DFT results

r²SCAN run on cubic Pd-Rh compound Pd₃Rh (Pm3̄m, #221) finished: N(E) within ~0.2 eV of EF = 1.747 states/eV per atom, direction-averaged Drude plasma frequency = 7.440 eV, product of resistivity and electron mean free path, averaged over directions = 4.342 10⁻¹⁶ Ω m²
LDA run on tetragonal Ga₂GeTe (I4̄2d, #122) finished: cell volume per atom = 25.6 Å³/atom
GGA-PBEsol run on tetragonal Ta-Mo compound Ta₅Mo₃ (P4/mmm, #123) finished: single-crystal elastic constant C33 = 360.9 GPa, single-crystal elastic constant C44 = 43.94 GPa, Hill-averaged Poisson ratio = 0.372, vL (polycrystal) = 4.651 km/s, polycrystalline transverse sound velocity = 2.098 km/s, Debye temperature (elastic) = 276.1 K
r²SCAN run on VMo3Cu4Al4 (I4mm), at 4 GPa finished: N(E) within ~0.4 eV of EF = 0.442 states/eV per atom
GGA-PBEsol run on monoclinic cadmium lead bismuth arsenide Cd₂Pb₂BiAs₃ (C2, #5), on the lattice of Cd2Sn2BiAs3 finished: N(E) within ~0.2 eV of EF = 0.106 states/eV per atom
MS0 run on HfPtAl (P63/mmc) finished: computed bandgap = 0.00 eV
MS-PBEl run on cubic Ni-Pd-Cd compound Ni₃PdCd₈ (Pm3̄m, #221) (remark: doubtful) finished: N(E) within ~0.4 eV of EF = 0.456 states/eV per atom
HISS run on tetragonal barium titanium trisulfide (BaTiS₃) (P4mm, #99) finished: computed bandgap = 0.70 eV; vs experiment: BaTiS3 (quasi-1D hexagonal, P63cm): band gap 0.35 eV (polarised infrared transmission)